formula; space group; system; method; remark; result; experiment
orthorhombic PtAgCuAl intermetallic; No. 47; +1.2% uniaxial strain along [001]; EAM (force field); doubtful: it relaxed to a cell whose proportions differ from the given one's by over 8%; cell volume per atom 14.7 Å3/atom; -
hexagonal niobium phosphide NbP; No. 194; -; RPBE; -; electronic density of states near the Fermi level (within about 0.2 eV) 0.718 states/eV per atom; -
cubic scandium yttrium nitride Sc3YN; No. 221; -; DFT-PBE; without LO-TO splitting; highest optical phonon frequency at Γ 272 cm-1; -
trigonal yttrium scandium aluminum nitride YScAlN3; No. 156; -; PET-OMAD-S (machine-learned potential); -; lowest ω_opt(Γ) (< 0 if imaginary) 142.8 cm-1; -
orthorhombic RuPtGeSi; No. 31; -; HSEsol; -; calculated band gap E_g 0.00 eV; -
tetragonal SiO2; No. 141; -; DFT-PBEsol; -; total-energy difference E − E_Pccn 115.8 meV/atom; -
trigonal cadmium zinc selenide CdZnSe2; No. 156; -; DFT-HSE06; -; calculated min. direct gap 1.730 eV; CdZnSe2 (alloy, F-43m): band gap 2.1 eV (experimental value quoted from Adachi's 2009 compilation)
trigonal MgCd5Se3Te3; No. 156; -; PET-OMat-S (machine-learned potential); -; lowest ω_opt(Γ) (< 0 if imaginary) 19.42 cm-1; -
orthorhombic WCrSiN; No. 25; on the lattice of WMoSiN; DFT (LDA); -; net spin moment 0.05 Bohr magnetons per atom; -
hexagonal ZrSiC2; No. 186; -; DFT-PBEsol; -; harmonic mean of the directional hole effective masses 0.650 mₑ; -
tetragonal Pb4TiRuTa2O12; No. 139; -; MACE-MPA-0 (machine-learned potential); -; elastic stiffness constant C44 50.24 GPa; -
monoclinic Mg10GeBi; No. 5; +2.4% biaxial strain in the (001) plane; DFT-r2SCAN; -; electronic density of states near the Fermi level (within about 0.4 eV) 0.411 states/eV per atom; -
monoclinic FeZnAsCl; No. 8; on the lattice of MnZnAsCl; PBE+D3(BJ); doubtful; electronic density of states near the Fermi level (within about 0.4 eV) 0.730 states/eV per atom; -
orthorhombic iron nickel boride Fe3NiB2; No. 42; -; DFT-PBEsol; -; cell volume per atom 8.7 Å3/atom; -
hexagonal titanium tungsten nitride TiWN2; No. 187; -; DFT-PBEsol; -; "electronic density of states near the Fermi level (within about 0.2 eV) 0.226 states/eV per atom; average Fermi velocity 2.380 10⁵ m/s; intraband plasma frequency ω_p (isotropic average) 1.952 eV; in-plane Drude plasma frequency 2.221 eV; intraband plasma frequency ω_p (E ∥ c) 1.252 eV; ρ_0λ averaged over transport directions 34.58 10⁻¹⁶ Ω m²"; -
rhombohedral aluminum oxide Al2O3; No. 148; -; SevenNet-0 (machine-learned potential); -; total-energy difference E − E_C2/m 52.18 meV/atom; -
cubic NdCoO3; -; -; DFT-PBE; -; cell volume per atom 10.9 Å3/atom; volume 10.72 Å³/atom (diffraction)
Cd6SeTe5; P-3m1; -; PET-MAD-S 1.6 (machine-learned potential); -; enthalpy of formation -0.45 eV per atom; -
SrMg4Si3; P4/mmm; -; PET-OMAD-S (machine-learned potential); -; cell volume per atom 21.6 Å3/atom; -
trigonal hafnium titanium oxide HfTi2O6; No. 164; -; optB86b-vdW+U; -; calculated band gap E_g 2.07 eV; -
rhombohedral hafnium titanium carbide Hf2Ti3C5; No. 166; +1% biaxial strain in the (0001) plane; DFT-PBE; -; "unit-cell edge length a 3.198 Å; c lattice constant 38.33 Å; density 8.226 g cm⁻³; mean nearest-neighbour distance 2.238 Å; minimum first-shell distance around C 2.214 Å; longest center-to-vertex distance in the C coordination polyhedron 2.293 Å"; -
tetragonal tin cadmium sulfide SnCdS2; No. 99; -; LDA (VWN); doubtful; electronic density of states near the Fermi level (within about 0.2 eV) 0.148 states/eV per atom; -
monoclinic GeSnO4; No. 14; +0.8% biaxial strain in the (001) plane; PET-MAD-S 1.6 (machine-learned potential); without LO-TO splitting; highest optical phonon frequency at Γ 787 cm-1; -
CuPt-type Ga2AsSb; -; -; DFT-PBE; -; cell volume per atom 27.0 Å3/atom; -
cubic SrMnO3; -; -; DFT-r2SCAN; "not the ground state; doubtful"; "electronic density of states near the Fermi level (within about 0.2 eV) 0.093 states/eV per atom; near-E_F spin polarization -29.80 %"; -
B2 VRu; No. 221; -; DFT (LDA); -; cell volume per atom 12.8 Å3/atom; volume 13.50 Å³/atom (diffraction)
delta-Pd2Al3; No. 164; -; rSCAN; -; electronic density of states near the Fermi level (within about 0.2 eV) 0.216 states/eV per atom; -
V3Fe3Co2; P-4m2; -; PET-OMat-S (machine-learned potential); without LO-TO splitting; highest optical phonon frequency at Γ 291 cm-1; -
antifluorite Mg2Si; -; -; DFT (LDA); -; cell volume per atom 20.4 Å3/atom; volume 21.34 Å³/atom (diffraction)
trigonal Pb5C3Ge2; No. 156; -; SevenNet-l3i5 (machine-learned potential); -; cell volume per atom 24.0 Å3/atom; -
hexagonal indium niobium sulfide InNbS4; No. 187; -; r²SCAN+rVV10; -; electronic density of states near the Fermi level (within about 0.2 eV) 0.922 states/eV per atom; -
delafossite CuScO2; No. 166; -; optB88-vdW; -; lowest ω_opt(Γ) (< 0 if imaginary) 113.3 cm-1; -